{"compound": "BaV6O11", "space_group": "P6_3/mmc, No. 194", "method": "SCAN", "calculated energy gap [eV]": 0.00}
{"compound": "Tl3AsSe3 (thallium arsenic selenide)", "space_group": "R3m, No. 160", "method": "B3LYP", "remark": "it relaxed far from the starting structure", "calculated energy gap [eV]": 2.21, "experiment": "band gap 1.3 eV"}
{"compound": "Co3Al2Si3O12 garnet", "method": "r2SCAN0", "calculated energy gap [eV]": 6.75}
{"compound": "gamma-indium(II) selenide", "space_group": "R3m, No. 160", "method": "r2SCAN0", "calculated energy gap [eV]": 2.11, "experiment": "band gap 1.29 eV (γ)"}
{"compound": "La2MgTiO6 (lanthanum magnesium titanate)", "space_group": "P2_1/c, No. 14", "method": "PBE0", "calculated energy gap [eV]": 5.77}
{"compound": "SbSBr", "space_group": "Pnma", "method": "BEEF-vdW", "calculated energy gap [eV]": 1.89, "experiment": "band gap 2.22 eV (SbSI type)"}
{"compound": "Bi2MnTe4 (manganese bismuth telluride)", "space_group": "R-3m, No. 166", "method": "r2SCAN+rVV10", "calculated energy gap [eV]": 0.92, "experiment": "band gap 0.17 eV (single crystal, 30 K, infrared interband onset)"}
{"compound": "aragonite calcium carbonate", "method": "HSE", "calculated energy gap [eV]": 6.27}
{"compound": "Ba2YGaTe5", "space_group": "Cmc2_1, No. 36", "method": "PBE0", "calculated energy gap [eV]": 1.78, "experiment": "band gap 1.08 eV (powder, diffuse reflectance)"}
{"compound": "δ-diyttrium trisulfide", "system": "geometry: r2SCAN", "method": "G₀W₀@HSE06", "calculated energy gap [eV]": 3.07, "experiment": "band gap 2.58 eV (monoclinic)"}
{"compound": "orthorhombic calcium dichloride", "space_group": "Pnnm, No. 58", "method": "BEEF-vdW", "calculated energy gap [eV]": 5.52, "experiment": "band gap 10.5 eV (single crystal, XPS and quantum yield)"}
{"compound": "KAg2SbS3", "space_group": "P-1, No. 2", "method": "AM05", "calculated energy gap [eV]": 1.59}
{"compound": "NiNb2O6", "space_group": "Pbcn", "system": "on the r2SCAN+U structure", "method": "CAM-B3LYP", "calculated energy gap [eV]": 7.24, "experiment": "band gap 2.2 eV (columbite-type orthorhombic)"}
{"compound": "KY(TeO3)2", "space_group": "Pnma, No. 62", "method": "vdW-DF2", "calculated energy gap [eV]": 3.09}
{"compound": "2H-tungsten(IV) selenide", "system": "using the r2SCAN-rVV10 relaxed structure", "method": "r2SCAN+DMFT at 600 K with a fixed double counting, paramagnetic", "calculated energy gap [eV]": 1.20, "experiment": "band gap 1.2 eV (2H)"}
{"compound": "Dy2O3 (dysprosium sesquioxide)", "space_group": "Ia-3, No. 206", "method": "PBE0", "remark": "4f levels left out", "calculated energy gap [eV]": 6.20, "experiment": "band gap 4.8 eV"}
{"compound": "hexagonal perovskite Ba5Nb4O15", "method": "HSE06+D3", "calculated energy gap [eV]": 4.26, "experiment": "band gap 3.85 eV (layered perovskite)"}
{"compound": "BaTm2CuO5", "space_group": "Pnma", "method": "HSE06+D3", "remark": "4f levels left out", "calculated energy gap [eV]": 3.81}
{"compound": "orthorhombic calcium zirconium trioxide", "space_group": "Pnma, No. 62", "method": "optB86b-vdW", "calculated energy gap [eV]": 4.05}
{"compound": "CsCuS6", "space_group": "P-1", "system": "on the r2SCAN+rVV10 structure", "method": "r2SCAN0", "calculated energy gap [eV]": 2.70, "experiment": "band gap 2.2 eV"}
{"compound": "merenskyite (palladium ditelluride)", "method": "HSE", "calculated energy gap [eV]": 0.00, "experiment": "band gap 0 eV (a metal, no gap)"}
{"compound": "bismoclite (bismuth(III) oxychloride)", "method": "B3LYP", "remark": "it relaxed far from the starting structure", "calculated energy gap [eV]": 4.09, "experiment": "band gap 3.29 eV (powder, optical absorption edge)"}
{"compound": "rock-salt SrTe", "space_group": "Fm-3m", "method": "HSE06, corrected for spin-orbit coupling", "calculated energy gap [eV]": 2.18, "experiment": "smallest direct gap 3.6 eV (optical spectroscopy)"}
{"compound": "Ag2PdO2", "space_group": "Immm", "system": "on the r2SCAN structure", "method": "HSE", "calculated energy gap [eV]": 1.12}